Simulation summary

[SCAN+rVV10] tetragonal Fe2P in I4/mcm: density of states within about 0.4 eV of the Fermi level = 0.578 states/eV per atom, spin polarisation near the Fermi level = -36.64 %, largest spin moment on one atom = 1.649 μB; vs expt.: Fe2P (P-62m): ordered moment = 0.92 μB (single crystal, for Fe, 77 K, polarized neutron diffraction at liquid-nitrogen temperature)
[DFT (LDA)] monoclinic Mo2As3 in C2/m, (001) biaxial strain, ε = +0.8%: density of states within about 0.2 eV of the Fermi level = 0.429 states/eV per atom
[DFT (PBEsol)] hexagonal ZrMnGaC in P-6m2: density = 7.003 g/cm³, mean distance to the nearest neighbour = 2.249 Å, lattice constant a = 3.114 Å, lattice constant c = 12.87 Å, mean distance from the Zr site to its 3 nearest neighbours = 2.261 Å
[DFT (r2SCAN)] tetragonal CsNa2BiSe4 in I-42m: lowest optical phonon at the zone centre (negative if imaginary) = 33.65 cm⁻¹
[vdW-DF-cx] trigonal HfZrSe2Te2 in P-3m1, (0001) biaxial strain, ε = +1%: density of states within about 0.4 eV of the Fermi level = 0.226 states/eV per atom
[BEEF-vdW] hexagonal ScTiPd in P-62m, in the unit cell of ScTiNi: density of states within about 0.2 eV of the Fermi level = 0.856 states/eV per atom
[PET-OMAD-S (machine-learned potential)] orthorhombic HfNiGe2 in Pmn21, (100) biaxial strain, ε = +3%: volume = 16 Å³/atom
[DFT (r2SCAN)] rhombohedral Ru2RhNi2Ga5 in R-3m, ε_[0001] = +0.5%, uniaxial: reflectance at 589 nm = 48.46 %, refractive index at 589 nm = 2.689, extinction coefficient at 589 nm = 2.695, refractive index at 193 nm = 2.471, extinction coefficient at 193 nm = 2.203
[r²SCAN+D3(BJ)] orthorhombic C2Cl4N3P in Cmcm: hole mass (harmonic mean over directions) = 1.806 m_e
[LDA+SOC] Mg6SnSiNF in F-43m, -0.8% uniaxial strain along [111]: energy relative to the unstrained cell = 0.352 meV/atom, uniaxial stress, positive in tension = -0.902 GPa
[DFT (PBEsol)] trigonal Ba3RuFe2S9 in P-3m1: density = 4.992 g/cm³, mean distance to the nearest neighbour = 2.516 Å, lattice constant a = 6.588 Å, lattice constant c = 8.083 Å, mean distance from the S site to its 2 nearest neighbours = 2.331 Å
[DFT (r2SCAN)] rhombohedral PbZn4Te5 in R-3m, under an applied pressure of 1 GPa (remark: doubtful): density of states within about 0.2 eV of the Fermi level = 0.236 states/eV per atom